Relaxed structures from a DFT study of interstitial P in Sb2S3 (Pnma)

They can include metastable forms and reference structures, such as a clean host or a free molecule. Learned potentials proposed many of the starting structures, and made any amorphous part.

A periodic cell (PS72Sb48, charge +1), relaxed in r2SCAN+rVV10:
121
Lattice="0 11.4668 -11.2231 0 -11.4668 -11.2231 -11.522 0 -11.2231" pbc="T T T"
Sb -11.519 3.172 -29.629
Sb -9.716 -1.138 -28.106
Sb -11.516 -4.597 -27.214
S -11.52 1.44 -26.996
S -7.678 1.405 -27.027
S -7.673 -2.232 -26.353
Sb -9.598 2.517 -25.751
S -9.53 -5.17 -25.478
S -9.721 6.202 -25.531
S -9.589 0.513 -24.212
S -5.776 0.506 -24.211
Sb -5.765 -3.197 -23.994
Sb -9.556 -3.173 -23.886
S -11.512 3.509 -23.487
S -7.68 3.447 -23.424
S -7.835 7.156 -22.766
S -7.624 -4.317 -22.69
S -11.455 -4.248 -22.717
Sb -7.695 1.177 -22.453
Sb -3.853 1.173 -22.476
Sb -9.61 -6.914 -21.681
Sb -5.765 4.532 -21.69
Sb -9.579 4.577 -21.669
S -2.025 -1.413 -21.358
S -9.844 10.044 -21.399
S -9.501 -1.496 -21.293
S -5.741 -1.427 -21.339
S -9.617 -9.181 -20.702
S -9.598 2.313 -20.676
S -5.765 2.281 -20.687
S -1.917 2.273 -20.717
Sb -8.031 8.833 -20.178
Sb -7.599 -2.58 -20.066
Sb -3.879 -2.567 -20.095
Sb -11.324 -2.701 -19.968
S -7.697 -6.259 -19.929
S -3.845 -6.222 -19.947
S -3.807 5.128 -19.916
S -7.669 5.216 -19.917
S -0.138 -0.563 -18.558
S -7.886 10.861 -18.587
S -11.398 -0.601 -18.528
S -7.646 -0.566 -18.516
S -3.877 -0.576 -18.503
Sb -7.676 -8.283 -18.428
Sb -3.84 3.13 -18.355
Sb -7.694 3.188 -18.409
S -5.846 8.029 -17.812
S -9.533 -3.472 -17.719
S -5.758 -3.503 -17.692
S -1.966 -3.502 -17.685
S -9.749 7.989 -17.703
S -9.601 -7.203 -17.141
S -5.776 -7.18 -17.139
S -1.929 -7.159 -17.126
S -9.616 4.299 -17.138
S -5.757 4.279 -17.14
S -1.921 4.26 -17.126
Sb -9.63 -1.191 -16.751
Sb -5.795 -1.204 -16.79
Sb -1.98 -1.213 -16.754
Sb -5.949 10.228 -16.752
Sb -7.717 6.883 -16.05
Sb -3.906 6.925 -16.13
Sb -7.711 -4.658 -15.992
Sb -3.838 -4.625 -15.977
S -3.849 -10.052 -15.803
S -3.847 1.446 -15.76
S -7.7 1.452 -15.792
S -3.905 9.196 -15.141
S -7.685 -2.406 -14.932
S -3.865 -2.377 -14.925
S -0.049 -2.351 -14.934
Sb -5.763 -8.961 -14.544
Sb -1.938 -8.958 -14.536
Sb -9.62 2.534 -14.525
Sb -5.784 2.547 -14.509
Sb -1.923 2.556 -14.507
S -1.99 6.274 -14.353
S -5.781 6.274 -14.331
S -5.799 -5.299 -14.213
S -1.943 -5.255 -14.174
S -1.939 -10.962 -12.995
S -9.607 0.509 -13.006
S -5.788 0.505 -13.007
S -1.913 0.526 -12.989
Sb -5.931 -3.185 -12.914
Sb -1.828 -3.119 -12.919
Sb -9.724 -3.234 -12.819
Sb -1.989 8.274 -12.82
S -3.859 3.587 -12.32
S -3.853 -8.027 -12.229
S -0.008 -8.024 -12.238
S -7.693 3.443 -12.238
S -3.857 -4.238 -11.541
S -3.872 7.181 -11.513
S -0.128 7.172 -11.509
Sb -7.706 1.173 -11.28
Sb 0.001 1.246 -11.264
Sb -3.862 1.308 -11.293
Sb -0.021 -10.28 -11.244
Sb -1.918 -6.924 -10.467
Sb -5.76 4.57 -10.466
Sb -1.908 4.597 -10.493
S -1.43 -1.383 -10.159
S -6.181 -1.53 -10.129
S -5.757 2.301 -9.481
S -1.933 2.328 -9.509
P -3.345 -1.101 -9.449
Sb -4.602 -3.334 -9.317
Sb -0.163 8.893 -8.926
S -0.007 -6.272 -8.703
S -0.012 5.233 -8.71
S -3.556 -0.281 -7.559
Sb -3.841 3.228 -7.204
Sb -0.017 3.221 -7.19
S -1.97 -3.448 -6.693
Sb -1.925 -1.21 -5.678
Sb -0.078 -4.594 -4.877
S -0.01 1.418 -4.567
S -0.057 -2.316 -3.89

A periodic cell (PS72Sb48, charge +3), relaxed in r2SCAN+rVV10:
121
Lattice="0 11.4668 -11.2231 0 -11.4668 -11.2231 -11.522 0 -11.2231" pbc="T T T"
Sb -9.556 -1.245 -27.939
S -7.686 1.474 -27.004
S -7.643 -2.332 -26.272
Sb -9.618 2.56 -25.729
S -9.573 -5.257 -25.523
S -9.608 6.255 -25.548
S -9.621 0.503 -24.248
S -5.768 0.514 -24.245
Sb -9.588 -3.222 -23.993
Sb -5.731 -3.223 -23.984
S -7.684 3.412 -23.47
S -7.664 -4.317 -22.723
S -7.716 7.168 -22.722
Sb -7.726 1.121 -22.515
Sb -3.952 1.205 -22.462
Sb -5.743 4.541 -21.786
Sb -9.596 -6.836 -21.652
Sb -9.598 4.554 -21.721
S -9.596 -1.456 -21.409
S -5.734 -1.448 -21.37
S -1.845 -1.507 -21.346
S -9.678 9.96 -21.344
Sb -0.007 0.699 -21.003
S -5.705 2.236 -20.796
S -9.562 -9.147 -20.672
S -9.596 2.281 -20.713
S -1.972 2.318 -20.67
Sb -7.68 -2.539 -20.12
S -7.723 -6.298 -19.971
S -3.902 -6.296 -19.991
Sb -3.87 -2.535 -20.031
S -7.631 5.17 -19.99
S -3.811 5.168 -19.972
Sb -7.652 8.933 -20.031
S -7.681 -0.513 -18.609
S -3.8 -0.511 -18.553
S -7.721 10.955 -18.553
Sb -7.623 3.17 -18.47
S 0 -0.705 -18.437
Sb -7.7 -8.3 -18.324
Sb -3.832 3.167 -18.325
Sb -0.005 3.255 -18.294
S -5.741 -3.427 -17.864
S -5.782 8.037 -17.863
S -1.94 -3.493 -17.757
S -9.605 -3.431 -17.847
S -9.583 7.975 -17.758
S -1.972 -7.214 -17.245
S -5.788 -7.146 -17.172
S -9.563 4.254 -17.246
S -5.745 4.321 -17.172
S -9.593 -7.128 -17.109
S -1.94 4.34 -17.111
Sb -9.605 -1.165 -16.866
Sb -5.781 -1.175 -16.856
Sb -5.737 10.289 -16.854
Sb -1.963 -1.246 -16.716
Sb -7.703 -4.555 -16.029
Sb -3.87 -4.594 -16.043
Sb -0.001 -4.617 -16.022
Sb -7.651 6.871 -16.042
Sb -3.821 6.913 -16.031
S -3.868 -10.034 -15.814
S -7.667 1.434 -15.813
S -3.845 1.475 -15.781
S -0.005 1.47 -15.797
S -7.683 -2.277 -15.086
S -3.84 9.189 -15.085
S 0 -2.363 -15.014
S -3.88 -2.331 -15.049
Sb -1.957 -8.731 -14.851
Sb -9.578 2.737 -14.852
Sb -5.77 -8.899 -14.517
Sb -5.763 2.569 -14.514
Sb -1.916 2.56 -14.505
S -1.952 -5.257 -14.3
S -5.804 -5.241 -14.285
S -5.72 6.226 -14.285
S -1.916 6.254 -14.326
S -1.705 -10.849 -13.191
S -9.829 0.62 -13.189
S -5.768 0.514 -13.022
S -1.914 0.503 -13.025
Sb -9.616 -3.212 -12.792
Sb -5.795 -3.224 -12.761
Sb -1.939 -3.221 -12.771
Sb -1.91 8.254 -12.796
S -0.007 -8.025 -12.463
P -0.008 -10.066 -12.294
S -3.809 -8.029 -12.259
S -7.723 3.439 -12.262
S -3.852 3.412 -12.249
S -0.004 3.42 -12.227
S -3.86 -4.317 -11.499
S -0.002 -4.318 -11.529
S -0.002 7.136 -11.538
S -3.808 7.169 -11.499
Sb -3.813 1.122 -11.293
Sb -0.01 1.146 -11.247
Sb -7.59 1.206 -11.24
Sb -5.798 4.541 -10.569
Sb -1.94 4.556 -10.494
Sb -1.949 -6.842 -10.44
S -1.93 -1.456 -10.187
S -5.789 -1.447 -10.147
S -5.831 2.237 -9.576
S -1.939 2.281 -9.49
Sb -3.844 -2.539 -8.899
Sb -0.002 -2.536 -8.91
Sb 0 8.746 -8.811
S -0.007 -6.239 -8.691
S -0.006 5.209 -8.745
S -3.841 -0.513 -7.385
S -0.001 -0.509 -7.405
Sb -0.006 3.113 -7.34
Sb -3.911 3.17 -7.251
S -1.919 -3.431 -6.622
Sb -1.912 -1.163 -5.645
Sb -0.002 -4.524 -4.887
S -0.006 1.574 -4.775
S 0 -2.285 -3.871

A periodic cell (PS72Sb48, charge +5), relaxed in r2SCAN+rVV10:
121
Lattice="0 11.4668 -11.2231 0 -11.4668 -11.2231 -11.522 0 -11.2231" pbc="T T T"
S -11.512 -0.429 -29.987
Sb -11.52 3.162 -29.415
Sb -9.46 -1.165 -27.958
Sb -11.518 -4.501 -27.309
S -7.669 1.489 -26.97
S -7.676 -2.207 -26.376
Sb -9.604 2.613 -25.694
S -9.585 -5.194 -25.591
S -9.551 6.25 -25.556
S -9.625 0.535 -24.238
S -5.781 0.517 -24.212
Sb -9.618 -3.184 -23.979
Sb -5.758 -3.162 -23.911
P -11.505 -10.169 -23.605
S -11.509 -8.152 -23.586
S -7.673 3.439 -23.439
S -11.518 3.471 -23.449
S -11.514 7.175 -22.822
S -7.705 -4.321 -22.733
S -7.685 7.203 -22.744
Sb -7.724 1.138 -22.512
Sb -3.966 1.186 -22.41
Sb -5.676 4.535 -21.773
Sb -9.559 4.594 -21.703
Sb -9.624 -6.948 -21.523
S -9.649 -1.45 -21.47
S -1.738 -1.379 -21.48
S -9.721 10.064 -21.463
S -5.818 -1.491 -21.369
Sb -0.001 0.523 -21.096
S -5.702 2.234 -20.77
S -9.6 2.339 -20.67
S -1.915 2.174 -20.557
S -9.596 -9.275 -20.549
Sb -7.756 -2.575 -20.172
Sb -11.516 8.806 -20.137
S -3.901 -6.257 -19.964
S -7.6 5.204 -19.972
S -7.738 -6.325 -19.926
Sb -3.978 -2.522 -19.898
S -3.773 5.128 -19.934
S -11.515 5.268 -19.943
Sb -7.571 8.96 -19.932
S -7.774 -0.507 -18.667
S -3.842 -0.411 -18.611
Sb -11.519 3.135 -18.65
S -7.668 11.05 -18.599
Sb -7.598 3.197 -18.476
Sb -7.671 -8.328 -18.248
Sb -3.838 3.133 -18.244
S -5.707 -3.327 -18.041
S -5.808 8.127 -18.005
S -1.908 -3.353 -17.876
S -9.612 8.116 -17.871
S -9.625 -3.461 -17.83
S -1.971 -7.208 -17.202
S -9.536 4.258 -17.214
S -9.575 -7.154 -17.066
S -5.774 -7.135 -17.13
S -5.736 4.333 -17.137
S -1.944 4.314 -17.061
Sb -5.87 -1.085 -16.955
Sb -9.628 -1.175 -16.882
Sb -5.649 10.369 -16.941
Sb -2.058 -1.172 -16.73
Sb -7.72 -4.567 -15.991
Sb -3.825 -4.553 -16.028
S -11.512 1.526 -16.003
Sb -7.689 6.925 -16.049
Sb -3.82 6.909 -15.995
S -3.848 -10.041 -15.784
S -7.659 1.427 -15.796
S 0.001 1.514 -15.752
S -3.85 1.492 -15.743
S -7.63 -2.248 -15.16
S -3.85 -2.209 -15.159
S -0.004 -2.261 -15.075
S -3.878 9.216 -15.134
Sb -1.922 -8.713 -14.924
Sb -9.585 2.763 -14.944
Sb -5.739 -8.891 -14.484
Sb -5.779 2.579 -14.485
Sb -1.915 2.613 -14.469
S -1.942 -5.191 -14.363
S -5.714 -5.156 -14.305
S -1.964 6.249 -14.339
S -5.813 6.315 -14.314
S -1.688 -10.934 -13.174
S -9.796 0.537 -13.168
S -5.747 0.532 -12.98
S -1.907 0.535 -13.013
Sb -1.92 8.293 -12.858
Sb -9.594 -3.173 -12.837
Sb -5.759 -3.165 -12.687
Sb -1.913 -3.175 -12.742
S -3.781 -8.06 -12.209
S -7.732 3.424 -12.194
S -3.848 3.448 -12.212
S -0.007 -4.368 -11.585
S -3.823 -4.321 -11.505
S -3.828 7.207 -11.531
Sb -3.807 1.147 -11.28
Sb -0.011 1.191 -11.265
Sb -7.566 1.201 -11.171
Sb -5.84 4.551 -10.546
Sb -1.957 4.602 -10.475
Sb -1.885 -6.962 -10.304
S -1.893 -1.457 -10.239
S -5.715 -1.474 -10.146
S -5.81 2.252 -9.537
S -1.92 2.346 -9.445
Sb -3.789 -2.568 -8.932
Sb -0.003 -2.55 -8.942
S -0.003 -6.288 -8.587
S -3.752 -0.503 -7.437
S -0.006 -0.531 -7.43
Sb -3.91 3.202 -7.241
S -1.901 -3.456 -6.602
Sb -1.894 -1.171 -5.649
Sb -0.006 -4.522 -4.958
S 0.001 -2.316 -3.866

A periodic cell (PS72Sb48, charge -2, atomic moments summing to 0.5 μB), relaxed in r2SCAN+rVV10:
121
Lattice="0 11.4668 -11.2231 0 -11.4668 -11.2231 -11.522 0 -11.2231" pbc="T T T"
S -11.511 -0.568 -29.774
Sb -11.512 3.123 -29.669
Sb -9.536 -1.214 -28.067
Sb -11.496 -4.593 -27.211
S -7.748 1.458 -26.991
S -11.51 -2.319 -26.248
S -7.725 -2.333 -26.184
Sb -9.657 2.489 -25.679
S -9.606 -5.263 -25.476
S -9.597 6.214 -25.483
S -5.813 0.488 -24.265
S -9.683 0.437 -24.222
Sb -9.564 -3.217 -24.019
Sb -5.762 -3.214 -23.998
S -11.395 -8.178 -23.602
S -7.803 3.349 -23.53
S -11.499 -4.321 -22.694
S -7.663 -4.298 -22.714
S -7.684 7.182 -22.734
Sb -3.834 1.099 -22.563
Sb -11.481 -10.397 -22.531
Sb -7.69 1.131 -22.463
Sb -9.594 -6.969 -21.681
Sb -9.7 4.506 -21.704
Sb -5.888 4.604 -21.727
S -9.695 10.03 -21.376
S -9.566 -1.453 -21.346
S -5.756 -1.453 -21.323
S -1.938 -1.467 -21.325
S -1.835 2.131 -20.893
S -5.766 2.269 -20.836
S -9.639 -9.236 -20.719
S -9.57 2.278 -20.656
Sb -7.666 8.934 -20.315
Sb -3.849 -2.586 -20.073
Sb -7.679 -2.55 -20.068
P -3.813 4.759 -20.143
S -7.736 -6.303 -19.933
S -3.861 -6.274 -19.892
S -11.516 5.183 -19.909
S -7.633 5.215 -19.943
S -7.664 10.92 -18.607
S -3.841 -0.58 -18.537
S -7.691 -0.534 -18.549
Sb -7.718 -8.316 -18.376
Sb -11.479 3.16 -18.359
Sb -7.626 3.178 -18.427
Sb -3.811 2.95 -18.294
S -5.774 -3.478 -17.773
S -1.911 -3.489 -17.769
S -9.59 7.973 -17.766
S -9.589 -3.446 -17.741
S -5.79 8.077 -17.681
S -9.658 -7.202 -17.163
S -9.528 4.3 -17.18
S -5.644 4.277 -17.196
S -5.813 -7.186 -17.146
S -1.901 -7.193 -17.136
S -1.939 4.185 -17.148
Sb -5.715 10.421 -16.865
Sb -5.748 -1.217 -16.795
Sb -1.886 -1.23 -16.787
Sb -9.673 -1.15 -16.848
Sb -3.811 7.056 -16.137
Sb -7.701 -4.577 -16.029
Sb -7.625 6.915 -16.022
Sb -3.797 -4.606 -15.94
S -0.054 1.384 -15.78
S -11.454 1.492 -15.785
S -7.561 1.471 -15.841
S -3.872 -9.921 -15.742
S -3.821 1.384 -15.688
S -7.675 -2.337 -14.983
S -3.837 -2.309 -15.035
S -3.836 9.284 -15.015
S -11.467 -2.294 -14.919
Sb -5.825 -8.896 -14.478
Sb -1.898 -8.884 -14.457
Sb -9.536 2.511 -14.488
Sb -1.904 2.532 -14.529
Sb -5.744 2.587 -14.519
S -5.704 6.268 -14.302
S -1.931 6.254 -14.274
S -5.743 -5.246 -14.245
S -1.925 -5.204 -14.209
S -1.902 -11.009 -13.078
S -9.459 0.416 -13.111
S -5.72 0.565 -13.003
S -1.923 0.536 -12.945
Sb -9.666 -3.193 -12.824
Sb -5.872 -3.135 -12.842
Sb -1.936 8.249 -12.764
Sb -1.817 -3.089 -12.641
S -3.823 -8.109 -12.349
S -0.023 3.422 -12.163
S -7.644 3.468 -12.248
S -3.835 3.438 -12.149
S -3.866 -4.249 -11.453
S -3.85 7.154 -11.476
S -0.019 7.168 -11.487
Sb -7.629 1.115 -11.314
Sb -0.04 1.087 -11.223
Sb -3.842 1.178 -11.143
Sb -1.893 -7.03 -10.601
S -6.106 -1.26 -10.472
Sb -5.781 4.536 -10.469
Sb -1.965 4.556 -10.403
S -1.748 -1.431 -10.289
S -5.771 2.276 -9.457
S -1.94 2.272 -9.424
Sb -4.204 -2.978 -9.248
Sb -0.029 -2.525 -8.95
Sb -0.01 8.889 -8.868
S -0.044 -6.353 -8.762
S -3.135 -4.986 -8.08
S -3.856 -0.513 -7.279
S -0.011 -0.497 -7.349
Sb -3.848 3.156 -7.142
S -1.826 -3.225 -6.369
Sb -2.041 -0.934 -5.539
Sb -0.047 -4.515 -4.763

A periodic cell (PS72Sb48, atomic moments summing to 0.6 μB), relaxed in r2SCAN+rVV10:
121
Lattice="0 11.4668 -11.2231 0 -11.4668 -11.2231 -11.522 0 -11.2231" pbc="T T T"
S -11.513 -0.522 -29.811
Sb -11.499 3.171 -29.56
Sb -9.565 -1.183 -28.06
Sb -11.486 -4.542 -27.276
S -7.79 1.259 -27.028
S -11.5 1.401 -26.908
S -11.482 -2.259 -26.312
S -7.67 -2.304 -26.304
Sb -9.564 2.501 -25.743
S -9.597 -5.204 -25.518
S -9.593 6.261 -25.517
S -5.698 0.566 -24.157
S -9.531 0.535 -24.099
Sb -9.583 -3.192 -23.988
Sb -5.752 -3.215 -23.991
S -11.496 3.439 -23.37
S -7.577 3.507 -23.314
P -3.829 3.429 -22.814
S -11.51 -4.283 -22.727
S -7.678 -4.307 -22.721
S -11.505 7.158 -22.721
S -7.673 7.177 -22.727
Sb -3.836 0.911 -22.453
Sb -11.507 1.161 -22.409
Sb -7.674 1.244 -22.341
Sb -9.586 -6.884 -21.59
Sb -9.591 4.576 -21.599
S -9.592 -1.456 -21.354
S -5.772 -1.483 -21.356
S -1.891 -1.484 -21.354
Sb -5.792 4.648 -21.434
S -9.592 10.011 -21.354
S -9.601 -9.177 -20.646
S -9.586 2.291 -20.639
S -1.867 2.38 -20.45
S -5.79 2.373 -20.447
Sb -11.513 -2.56 -20.106
Sb -7.684 -2.565 -20.087
Sb -3.831 -2.545 -20.078
Sb -11.498 8.901 -20.083
Sb -7.672 8.905 -20.102
S -7.65 -6.279 -19.858
S -3.831 -6.26 -19.876
S -11.366 -6.208 -19.732
S -7.806 5.254 -19.732
S -3.83 5.292 -19.72
S -7.671 -0.523 -18.588
S -3.833 -0.502 -18.587
S -7.639 10.932 -18.603
Sb -7.676 -8.31 -18.333
Sb -11.505 3.161 -18.33
Sb -7.683 3.168 -18.327
Sb -3.829 3.177 -18.328
S -9.627 -3.446 -17.842
S -5.745 -3.423 -17.811
S -1.92 -3.421 -17.815
S -9.558 8.02 -17.845
S -5.742 7.991 -17.815
S -5.734 -7.233 -17.081
S -1.929 -7.234 -17.077
S -9.511 -7.221 -17.005
S -9.666 4.255 -17.009
S -5.788 4.252 -17.042
S -1.869 4.253 -17.046
Sb -5.75 10.263 -16.852
Sb -9.619 -1.18 -16.837
Sb -5.768 -1.154 -16.834
Sb -1.903 -1.151 -16.841
Sb -11.52 -4.576 -16.055
Sb -7.708 -4.539 -16.051
Sb -3.838 -4.514 -16.063
Sb -7.675 6.891 -16.062
Sb -3.834 6.884 -16.041
S -3.833 -10.089 -15.82
S -11.395 1.264 -15.802
S -7.684 1.41 -15.682
S -3.827 1.448 -15.697
S -11.518 -2.303 -15.081
S -7.701 -2.259 -15.085
S -3.831 -2.268 -15.058
S -3.83 9.149 -15.061
Sb -5.795 -8.967 -14.652
Sb -1.869 -8.969 -14.65
Sb -9.624 2.507 -14.513
Sb -5.759 2.544 -14.444
Sb -1.899 2.544 -14.446
S -5.823 -5.138 -14.333
S -1.841 -5.137 -14.333
S -5.763 6.239 -14.291
S -1.903 6.238 -14.289
S -3.833 -7.46 -13.502
S -1.972 -10.904 -12.934
S -9.655 0.541 -12.877
S -5.761 0.511 -12.934
S -1.899 0.515 -12.93
Sb -9.598 -3.194 -12.762
Sb -5.767 -3.154 -12.765
Sb -1.898 -3.154 -12.767
Sb -1.912 8.252 -12.765
S -7.685 3.437 -12.155
S -3.829 3.422 -12.171
S -0.088 -7.954 -12.097
S -3.83 -4.291 -11.547
S -3.832 7.157 -11.504
Sb -7.683 1.16 -11.192
Sb -3.836 1.151 -11.183
Sb -0.004 -10.212 -11.118
Sb -5.755 4.537 -10.418
Sb -1.9 4.542 -10.413
Sb -1.871 -6.812 -10.224
S -5.745 -1.466 -10.16
S -1.918 -1.462 -10.156
S -5.74 2.279 -9.421
S -1.918 2.279 -9.421
Sb -3.832 -2.565 -8.903
S -0.008 5.19 -8.634
S -3.833 -0.552 -7.38
S -0.019 -0.537 -7.38
Sb -3.829 3.15 -7.204
S -1.923 -3.475 -6.593
Sb -1.915 -1.207 -5.627

A periodic cell (PS72Sb48, charge +4, atomic moments summing to 0.7 μB), relaxed in r2SCAN+rVV10:
121
Lattice="0 11.4668 -11.2231 0 -11.4668 -11.2231 -11.522 0 -11.2231" pbc="T T T"
Sb -11.513 0.593 -32.255
S -11.511 -0.581 -29.8
Sb -11.513 3.222 -29.474
Sb -9.508 -1.201 -27.944
Sb -11.504 -4.553 -27.268
S -11.514 1.489 -26.993
S -7.67 1.48 -26.978
S -11.508 -2.303 -26.268
S -7.656 -2.26 -26.328
Sb -9.606 2.585 -25.711
S -9.566 -5.224 -25.558
S -9.567 6.259 -25.558
S -9.61 0.519 -24.236
S -5.766 0.518 -24.219
Sb -9.586 -3.211 -23.975
Sb -5.738 -3.199 -23.951
P -11.519 -10.138 -23.565
S -11.518 -8.106 -23.644
S -11.514 3.446 -23.437
S -7.667 3.428 -23.447
S -11.508 -4.347 -22.768
S -11.51 7.159 -22.792
S -7.675 -4.325 -22.721
S -7.681 7.184 -22.737
Sb -7.731 1.134 -22.496
Sb -11.521 1.163 -22.471
Sb -3.966 1.191 -22.424
Sb -5.722 4.543 -21.77
Sb -9.586 4.573 -21.716
Sb -9.608 -6.906 -21.574
S -9.598 -1.455 -21.428
S -5.754 -1.457 -21.365
S -1.808 -1.47 -21.383
S -9.696 10.007 -21.386
S -5.699 2.24 -20.771
S -9.59 2.307 -20.696
S -9.574 -9.224 -20.586
S -1.935 2.243 -20.582
Sb -7.688 -2.55 -20.125
Sb -11.507 -2.539 -20.145
Sb -11.506 8.764 -20.053
S -3.904 -6.279 -19.982
Sb -3.883 -2.504 -19.984
S -7.615 5.193 -19.976
Sb -7.611 8.963 -19.976
S -11.515 -6.25 -19.853
S -7.723 -6.316 -19.948
S -3.785 5.154 -19.945
S -11.508 -0.515 -18.633
S -7.703 -0.502 -18.627
S -3.807 -0.454 -18.573
Sb -11.518 3.13 -18.575
S -7.684 11.011 -18.568
Sb -7.61 3.191 -18.467
Sb -7.673 -8.309 -18.278
Sb -3.831 3.16 -18.282
S -5.714 -3.379 -17.928
S -5.785 8.091 -17.933
S -9.596 -3.433 -17.836
S -1.911 -3.415 -17.819
S -9.584 8.052 -17.821
S -1.963 -7.207 -17.221
S -9.555 4.26 -17.226
S -9.568 -7.14 -17.076
S -5.766 -7.132 -17.147
S -5.743 4.331 -17.147
S -1.936 4.329 -17.078
Sb -9.59 -1.16 -16.867
Sb -5.796 -1.136 -16.889
Sb -5.684 10.332 -16.884
Sb -1.988 -1.201 -16.722
Sb -11.507 -4.519 -16.133
Sb -3.838 -4.558 -16.048
Sb -7.689 -4.546 -16.029
Sb -7.651 6.909 -16.045
Sb -3.801 6.922 -16.032
S -3.859 -10.035 -15.803
S -7.657 1.434 -15.807
S -3.837 1.482 -15.757
S -11.507 -2.295 -15.082
S -7.647 -2.259 -15.106
S -3.839 -2.261 -15.102
S -3.848 9.203 -15.101
Sb -1.938 -8.737 -14.869
Sb -9.579 2.731 -14.872
Sb -5.747 -8.895 -14.492
Sb -5.768 2.573 -14.492
Sb -1.908 2.588 -14.492
S -5.737 -5.189 -14.306
S -1.928 -5.221 -14.334
S -5.76 6.273 -14.306
S -1.929 6.262 -14.338
S -1.702 -10.898 -13.196
S -9.813 0.571 -13.2
S -5.75 0.513 -13.007
S -1.898 0.521 -13.016
Sb -9.593 -3.192 -12.821
Sb -1.909 -3.208 -12.753
Sb -1.906 8.276 -12.82
Sb -5.761 -3.198 -12.721
S -3.783 -8.046 -12.217
S -7.731 3.418 -12.233
S -3.847 3.427 -12.236
S -3.822 -4.325 -11.498
S -3.816 7.184 -11.519
Sb -3.787 1.135 -11.28
Sb -7.55 1.191 -11.217
Sb -5.807 4.536 -10.561
Sb -1.937 4.576 -10.488
Sb -1.917 -6.913 -10.361
S -1.895 -1.45 -10.21
S -5.743 -1.456 -10.141
S -5.815 2.235 -9.559
S -1.93 2.304 -9.481
Sb -3.803 -2.546 -8.911
S -0.001 5.231 -8.735
S -3.786 -0.503 -7.405
Sb -3.902 3.191 -7.241
S -1.899 -3.435 -6.607
Sb -1.887 -1.155 -5.649
S 0.001 1.553 -4.78

A periodic cell (PS72Sb48, charge -3), relaxed in r2SCAN+rVV10:
121
Lattice="0 11.4668 -11.2231 0 -11.4668 -11.2231 -11.522 0 -11.2231" pbc="T T T"
Sb -11.5 3.134 -29.586
Sb -9.589 -1.227 -28.001
Sb -11.496 -4.635 -27.212
S -7.648 1.428 -27.016
S -7.682 -2.284 -26.293
Sb -9.545 2.603 -25.787
S -9.65 -5.174 -25.456
S -9.523 6.205 -25.431
S -9.578 0.568 -24.268
S -5.743 0.479 -24.23
Sb -5.798 -3.173 -24.013
Sb -9.7 -3.109 -23.68
S -11.476 3.731 -23.555
S -7.641 3.454 -23.465
S -7.756 -4.321 -22.65
S -7.676 7.105 -22.672
S -11.498 7.255 -22.672
Sb -11.49 -10.34 -22.455
Sb -7.699 1.146 -22.511
Sb -11.468 1.44 -22.542
Sb -3.837 1.116 -22.435
Sb -5.746 4.503 -21.686
Sb -9.565 4.652 -21.655
Sb -9.625 -6.918 -21.643
S -9.341 -1.398 -21.512
S -5.723 -1.427 -21.345
S -1.921 -1.431 -21.301
S -9.65 10.043 -21.297
S -9.617 -9.203 -20.66
S -5.736 2.247 -20.669
S -1.918 2.216 -20.684
S -9.539 2.363 -20.691
Sb -7.66 -2.581 -20.231
Sb -7.667 8.907 -20.227
S -3.86 -6.248 -19.984
Sb -3.832 -2.521 -20.042
S -7.731 -6.248 -19.919
S -7.622 5.213 -19.891
S -3.816 5.158 -19.912
S -11.479 5.253 -19.941
S -7.611 10.882 -18.567
Sb -7.646 -8.292 -18.49
S -7.721 -0.582 -18.549
S -3.893 -0.506 -18.541
S -0.019 -0.531 -18.508
Sb -11.502 3.213 -18.486
Sb -7.682 3.18 -18.413
Sb -3.85 3.151 -18.374
S -5.752 -3.473 -17.75
S -1.952 -3.445 -17.788
S -9.59 8.005 -17.785
S -9.666 -3.565 -17.741
S -5.715 7.874 -17.704
S -5.726 -7.207 -17.187
S -1.906 -7.199 -17.201
S -9.597 -7.217 -17.136
S -9.595 4.259 -17.133
S -5.753 4.28 -17.123
S -1.918 4.298 -17.149
Sb -5.827 -1.183 -16.867
Sb -5.78 10.174 -16.878
Sb -9.644 -1.31 -16.815
Sb -1.899 -1.229 -16.739
Sb -7.69 -4.605 -16.038
Sb -3.868 -4.639 -15.998
Sb -7.739 6.867 -15.973
Sb -3.891 6.836 -15.922
S -3.826 -10.072 -15.813
S -11.521 1.395 -15.794
S -7.668 1.435 -15.741
S -3.82 1.522 -15.735
S -0.014 1.517 -15.734
S -7.717 -2.322 -15.071
S -0.011 -2.302 -15.084
S -11.474 -2.373 -14.921
S -3.795 -2.39 -14.946
S -3.916 9.063 -14.855
Sb -1.934 2.76 -14.567
Sb -5.735 -8.963 -14.529
Sb -1.915 -9.003 -14.53
Sb -9.614 2.494 -14.49
Sb -5.779 2.587 -14.476
S -1.9 -5.416 -14.362
S -5.791 -5.254 -14.298
S -5.897 6.209 -14.176
S -1.9 6.22 -14.155
S -1.914 -11.005 -12.981
S -9.592 0.466 -12.989
S -5.713 0.522 -12.999
S -1.891 0.738 -13.034
Sb -2.051 -3.302 -12.863
Sb -9.599 -3.209 -12.785
Sb -1.944 8.307 -12.778
Sb -5.777 -3.221 -12.64
S -3.849 3.693 -12.311
S -3.831 -8.088 -12.199
S -0.002 -8.082 -12.214
S -7.682 3.426 -12.25
S -3.888 -4.568 -11.611
S -3.883 7.256 -11.473
S -0.045 -4.438 -11.408
Sb -3.766 1.182 -11.293
Sb -7.599 1.125 -11.223
P -2.944 -1.41 -11.051
S -0.845 -1.19 -10.786
Sb -5.765 4.563 -10.556
Sb -1.963 4.645 -10.599
Sb -1.93 -6.98 -10.428
S -6.046 -1.4 -10.38
S -5.817 2.336 -9.463
S -1.87 2.39 -9.543
Sb -3.458 -2.769 -8.985
Sb -0.425 -2.809 -8.924
Sb -0.014 8.918 -8.811
S -0.019 -6.315 -8.676
S -3.703 -0.717 -7.459
S -0.154 -0.717 -7.373
Sb -3.814 3.203 -7.261
S -1.954 -3.592 -6.286
Sb -1.947 -1.194 -5.642
Sb -0.001 -4.635 -4.711
